{"compound": "fluorite-type Al2Cu", "method": "PBEsol+D3(BJ)", "remark": "without LO-TO splitting", "highest zone-center phonon frequency [cm-1]": 305}
{"compound": "WMoO6", "system": "two-dimensional crystal, +1.5% biaxial strain in its plane", "method": "PBE", "remark": "doubtful", "theoretical band gap [eV]": 1.66}
{"compound": "AgYO2", "space_group": "P63/mmc", "method": "PBEsol", "density [g/cm³]": 5.886, "mean distance to the nearest neighbour [Å]": 2.090, "lattice constant a [Å]": 3.488, "lattice constant c [Å]": 12.25, "mean distance from the Y site to its 6 nearest neighbours [Å]": 2.262}
{"compound": "wurtzite InN", "space_group": "P63mc", "system": "+1.6% uniaxial strain along [0001]", "method": "PBEsol+D3(BJ)", "volume [Å³/atom]": 15.3, "observed": "unstrained InN (P63mc): volume 15.39 Å³/atom (diffraction)"}
{"compound": "TiSiO4", "space_group": "P-6m2", "method": "r2SCAN", "lowest optical phonon at the zone centre (negative if imaginary) [cm⁻¹]": -37.90}
{"compound": "cubic perovskite YAlO3", "space_group": "Pm-3m", "method": "LDA", "formation energy [eV/atom]": -3.68, "observed": "YAlO3 (perovskite, Pnma): formation enthalpy -1813.4 kJ/mol (298 K)"}
{"compound": "KNaZn2F6", "space_group": "Fm-3m", "system": "+3% uniaxial strain along [001]", "method": "PW91", "remark": "doubtful", "hole mass (harmonic mean over directions) [m_e]": 1.125}
{"compound": "VMnNiSn", "space_group": "F-43m", "system": "at 16 GPa", "method": "LDA (VWN)", "net magnetic moment [μB/atom]": 0.00}
{"compound": "BaPbZr2O6", "space_group": "Pmm2", "system": "+2% biaxial strain in the (001) plane", "method": "r2SCAN", "theoretical band gap [eV]": 3.69}
{"compound": "PtNi3Al4", "space_group": "Pm", "method": "PBE", "remark": "doubtful: the result may have an error that comes from the set-up or the analysis", "mean distance from the Al site to its first shell of neighbours [Å]": 2.544}
{"compound": "Cu", "space_group": "I4/mmm", "method": "SevenNet-l3i5 (machine-learned potential)", "volume [Å³/atom]": 11.9, "observed": "Cu (Fm-3m): volume 11.58 Å³/atom (diffraction)"}
{"compound": "Co4NiSi10", "space_group": "R-3m", "system": "+2.4% biaxial strain in the (10-10) plane", "method": "r2SCAN", "volume [Å³/atom]": 12.9}
{"compound": "InGaBi2", "space_group": "P4/mmm", "method": "SevenNet-0 (machine-learned potential)", "formation energy [eV/atom]": 0.05}
{"compound": "Cu4OS", "space_group": "P-43m", "method": "PBE+D3(BJ)", "volume [Å³/atom]": 16.1}
{"compound": "ZrSiN2O", "space_group": "Cc", "system": "on the lattice of GeSiN2O", "method": "PBEsol", "remark": "without LO-TO splitting", "highest zone-center phonon frequency [cm-1]": 1223}
{"compound": "Ti2Zn3Sb4", "space_group": "P-43m", "system": "at 1 GPa", "method": "PBEsol", "lattice constant a [Å]": 6.111, "density [g/cm³]": 5.668, "mean distance to the nearest neighbour [Å]": 2.641, "mean distance from the Ti site to its 4 nearest neighbours [Å]": 2.646}
{"compound": "Y2PCl3", "space_group": "P4/mmm", "system": "+1.5% biaxial strain in the (100) plane", "method": "PBE", "remark": "doubtful", "density of states within about 0.2 eV of the Fermi level [states/eV per atom]": 0.254}
{"compound": "Sb2S3", "system": "two-dimensional crystal", "method": "HSE03", "theoretical smallest direct gap [eV]": 1.845}
{"compound": "CdZnTe2", "space_group": "Pmc21", "method": "PET-MAD-S 1.6 (machine-learned potential)", "shear modulus (Hill average) [GPa]": 15.90, "Young's modulus (Hill average) [GPa]": 42.37, "Poisson's ratio (Hill average)": 0.333, "longitudinal speed of sound in a polycrystal [km/s]": 3.344, "transverse speed of sound in a polycrystal [km/s]": 1.675, "elastic Debye temperature [K]": 176.7}
{"compound": "SnSi3", "space_group": "Fmm2", "system": "+1.8% shear strain between [100] and [001]", "method": "PET-MAD-S 1.6 (machine-learned potential)", "remark": "without LO-TO splitting", "highest zone-center phonon frequency [cm-1]": 463}
{"compound": "alpha-MoTe2", "system": "-1.5% biaxial strain in the (0001) plane", "method": "optB88-vdW", "energy relative to the unstrained cell [meV/atom]": 5.449, "mean in-plane stress, positive in tension [GPa]": -2.299}
{"compound": "PbAl2Te4", "space_group": "I422", "method": "PET-OMat-S (machine-learned potential)", "volume [Å³/atom]": 33.3}
{"compound": "GeSi3", "space_group": "C2/m", "method": "GFN1-xTB (tight binding)", "volume [Å³/atom]": 22.5}
{"compound": "NaAg7O4", "space_group": "R-3m", "system": "on the lattice of CuAg7O4", "method": "r2SCAN", "hole mass (harmonic mean over directions) [m_e]": 0.509}
{"compound": "SiGe", "space_group": "R-3m", "system": "+3% uniaxial strain along [11-20], other dimensions held", "method": "Tersoff (force field)", "remark": "without LO-TO splitting", "highest zone-center phonon frequency [cm-1]": 489, "observed": "Si0.5Ge0.5 (diamond-type random alloy, Fd-3m): highest zone-centre phonon 490 cm⁻¹ (film, 300 K, Raman scattering)"}
{"compound": "ZrSSe", "space_group": "P3m1", "method": "LDA", "formation energy [eV/atom]": -1.54}
{"compound": "Ag3CuNi2Sn2", "space_group": "Pm", "system": "+1% biaxial strain in the (001) plane", "method": "PBEsol", "volume [Å³/atom]": 15.6}
{"compound": "Mo3ReS5Se3", "space_group": "Pm", "system": "-0.75% biaxial strain in the (001) plane", "method": "r2SCAN+rVV10", "remark": "doubtful: the cell may not be fully relaxed", "density of states within about 0.4 eV of the Fermi level [states/eV per atom]": 0.270}
{"compound": "Al4ZrC4", "space_group": "P-3m1", "method": "r2SCAN", "density of states within about 0.4 eV of the Fermi level [states/eV per atom]": 0.104}
{"compound": "Nb3WO8", "space_group": "C2/m", "method": "PBEsol", "volume [Å³/atom]": 11.5}
{"compound": "WTaAg2", "space_group": "Imm2", "system": "at 3 GPa", "method": "PBEsol", "lattice constant a [Å]": 3.018, "lattice constant b [Å]": 4.839, "lattice constant c [Å]": 9.125, "density [g/cm³]": 14.46, "mean distance to the nearest neighbour [Å]": 2.663}
{"compound": "GeSnO2", "space_group": "Imma", "method": "HSE06", "theoretical band gap [eV]": 1.41}